Simulation summary

[DFT (PBEsol)] strontium titanium oxide [#38]: mean electron effective mass = 0.57 electron masses [measured: SrTiO3 (Pm-3m): electron mass = 1.8 mₑ (roughly, a density-of-states mass, at light doping, below 9 K, from the electronic specific heat, on Nb-doped single crystals)]
[DFT (PBE)] lithium calcium hexafluoroaluminate [#163], under biaxial strain of -1% in the (0001) plane: mean electron effective mass = 0.59 electron masses
[DFT (PBE)] S4SnTi [#156], in the unit cell of SnGeS4: mean electron effective mass = 0.86 electron masses
[WC] HLiNb2O6 [#146] (remark: doubtful: the k-points may have missed a band edge, or a crossing of bands): mean electron effective mass = 1.77 electron masses
[PBE+rVV10L] tritin tetranitride [#220] (remark: doubtful: the gap is so narrow that the bands may be inverted): mean electron effective mass = 0.12 electron masses
[r2SCAN meta-GGA] HgS4Se2Zn5 [#8], under biaxial strain of +1% in the (001) plane: mean electron effective mass = 0.15 electron masses
[rev-vdW-DF2] S [P3221], +1.5% biaxial strain in the (0001) plane, other dimensions held: mean electron effective mass = 0.63 electron masses
[WC] MoS2Se2W [#156], at 2 GPa: mean electron effective mass = 0.49 electron masses
[DFT-LDA] Ge2SSe [P21/m], -1.5% uniaxial strain along [010]: mean electron effective mass = 0.18 electron masses
[DFT (PBEsol)] AlLuN2 [#141] (remark: doubtful): mean electron effective mass = 0.30 electron masses
[DFT-LDA] CaCdO8S2 [#38]: mean electron effective mass = 0.53 electron masses
[r2SCAN meta-GGA] 10H-carborundum [#156], +2.4% strain applied along the [1-100] axis: mean electron effective mass = 0.47 electron masses [measured: unstrained SiC (phase not stated): electron mass = 0.6 m_e (mean value)]
[GLLB-SC] germanous oxide [#36], at 2 GPa: mean electron effective mass = 0.38 electron masses
[DFT-LDA] Ba2I2O [#72]: mean electron effective mass = 0.50 electron masses
[GLLB-SC] AlAsIn3P3 [#156]: mean electron effective mass = 0.10 electron masses
[DFT (PBEsol)] CdGaInO4 [#160]: mean electron effective mass = 0.15 electron masses